Computed values

formula  space group  experiment  theory  remark  formation energy [eV/atom]
LuScCCl2  P2/m  -  HSE06+D3(BJ)  -  -1.82
tetragonal MoCu₂  I4/mmm  -  HSE06  -  0.26
orthorhombic Sc₃SiTe₂  Immm  -  SCAN  doubtful: it includes the strain energy of another functional's geometry  -1.13
hexagonal TiNiIn  P6₃/mmc  -  r²SCAN+rVV10  -  -0.29
Ir10NiPt  I4/mmm  -  HSE06  -  0.04
tetragonal Ag₂MnGeS₄  I4̄  -  r²SCAN+rVV10  -  -0.57
monoclinic ScAsSe₃  P2₁/m  -  PBEsol  -  -0.89
tetragonal Au₄Pd₃  I4/mmm  -  HSE06  -  -0.09
tetragonal MoRhPt  I4mm  -  RPA@r²SCAN  -  -0.26
rhombohedral BiInS₃  R3̄  -  r²SCAN+D3(BJ)  doubtful: it includes the strain energy of another functional's geometry  -0.64
LiAlSe2  R-3m  -  r2SCAN  -  -1.18
orthorhombic Ba₂Cu₃P  Pmm2  -  LDA  doubtful: it includes the strain energy of another functional's geometry  -0.30
orthorhombic Cu₃RhAl₄  Cmmm  -  PBEsol  -  -0.45
monoclinic MgWSe₄  P2/c  -  r2SCAN  -  -0.54
cubic TiOs₂Ge  Fm3̄m  -  r2SCAN  -  -0.44
LaCu4In  F-43m  -  PET-OMat-S (machine-learned potential)  -  -0.22
antiperovskite La₃AlN  -  -  r²SCAN-L  -  -0.88
orthorhombic TiNb₂CN₂  Amm2  -  optB88-vdW  doubtful: it includes the strain energy of another functional's geometry  -1.02
cubic LiScAuIn  F4̄3m  -  PET-MAD-S 1.6 (machine-learned potential)  -  -0.65
NbVCu8  Cmmm  -  LDA  doubtful: it includes the strain energy of another functional's geometry  0.06
Cs2BaMnBr6  P-3m1  -  PBEsol  -  -1.72
Cs3AuBr2  I4/mmm  -  r2SCAN  -  -1.51
orthorhombic Ag₂PbS₃  Cmc2₁  -  r2SCAN  -  -0.18
NbTiMo2Si4  Pm  -  TM  doubtful: it includes the strain energy of another functional's geometry  -0.61
orthorhombic Ag₂SbOF₅  Imm2  -  HSE06  -  -1.69
antiperovskite Ca3SnO  Pm-3m  -  PBEsol  -  -1.71
orthorhombic AlZr₃  Pmm2  -  r²SCAN+SOC  -  -0.19
Mg6AuAg  I4/mmm  -  HSE06  -  -0.21
orthorhombic Li₂TiSe₃  Imm2  -  MACE-MPA-0 (machine-learned potential)  -  -1.12
orthorhombic CaMgHf₂O₆  Imm2  -  MS0  -  -3.42
K2Ag2TiS4  C222  -  HSE06  -  -1.11
rhombohedral V₂CAl  R3̄m  V2CAl (P63/mmc): formation enthalpy -188 kJ/mol (give or take 0.037, at 298 K, from a reaction's equilibrium temperature)  optB86b-vdW  -  -0.48